{"formula": "Fe2PtNi", "sg": "I-4m2", "case": "(100) surface, 7.3 Å film", "xc": "TM", "electron work function [eV]": 4.7}
{"formula": "LaScO3", "sg": "P-6m2", "case": "neutral Sc-on-La antisite, 45-atom cell, from the pure elements", "xc": "optB86b-vdW", "remark": "doubtful: it includes the strain energy of another functional's geometry", "formation energy E_f [eV]": -0.2}
{"formula": "Nb3Ag2", "sg": "I4/mmm", "case": "(110) surface, 9.5 Å film", "xc": "DFT (r2SCAN)", "avg. NN distance rNN [Å]": 2.735, "distance between the top and bottom atomic planes of the slab [Å]": 7.252, "shortest interatomic contact [Å]": 2.665}
{"formula": "HfSb2", "sg": "P4/nmm", "xc": "hybrid DFT (HSE06)", "density of states N(E) averaged over approximately EF ± 0.4 eV [states/eV per atom]": 0.275}
{"formula": "SnS2", "sg": "Fd-3m", "case": "Si-on-Sn substitution (Si_Sn), x_Si = 25%", "lab value": "undoped SnS2 (hexagonal, P-3m1): band gap = 2.3 eV", "xc": "mBEEF", "calculated maximum bandgap in the neighbourhood of the Fermi energy [eV]": 1.404, "calculated energy of the lowest unoccupied state relative to the highest occupied state [eV]": 1.404}
{"formula": "Ti2Se3", "sg": "P2_1/m", "case": "(010) facet, 8.8 Å slab", "xc": "DFT (PBEsol)", "calculated energy gap [eV]": 0.0}
{"formula": "LiI", "sg": "Fm-3m", "case": "(110) surface, 6.3 Å film", "lab value": "bulk LiI (Fm-3m): band gap = 6.4 eV", "xc": "hybrid DFT (HSE06)", "calculated minimum direct energy gap [eV]": 4.182}
{"formula": "BaSrInGaO5", "sg": "Cm", "xc": "hybrid DFT (HSE06)", "remark": "doubtful: it includes the strain energy of another functional's geometry", "energy of mixing ΔE_mix (reference states: Ba2InGaO5 and Sr2InGaO5, both in space group Ima2) [meV atom⁻¹]": 10.01}
{"formula": "TiRuAl2", "sg": "F-43m", "case": "neutral Ti on the Ru site (Ti_Ru), 32-site supercell", "xc": "LAK", "remark": "doubtful: the moment doesn't fit the electron count, so bands are partly filled on this k-mesh", "total spin magnetic moment of the cell [Bohr magnetons]": 3.704, "highest spin magnetic moment among all atomic sites [Bohr magnetons]": 1.226}
{"formula": "Ge9Si5", "sg": "Cm", "case": "P substituting for Si (site 2 of 5), 1 in 15", "xc": "r2SCAN+SOC", "remark": "doubtful: it includes the strain energy of another functional's geometry", "substitution energy [eV]": 0.7}
{"formula": "In7AlP8", "sg": "Fmm2", "case": "Te-on-P substitution (Te_P) (site 4 of 4), x_Te = 6.25%", "xc": "r2SCAN+SOC", "calculated maximum bandgap in the neighbourhood of the Fermi energy [eV]": 1.144, "calculated energy of the lowest unoccupied state relative to the highest occupied state [eV]": 0.000}
{"formula": "HfTi3Nb2N6", "sg": "P4/mmm", "case": "Na-on-Hf substitution (Na_Hf), 1/4 substitution", "xc": "DFT (r2SCAN)", "substitution energy [eV]": 1.7}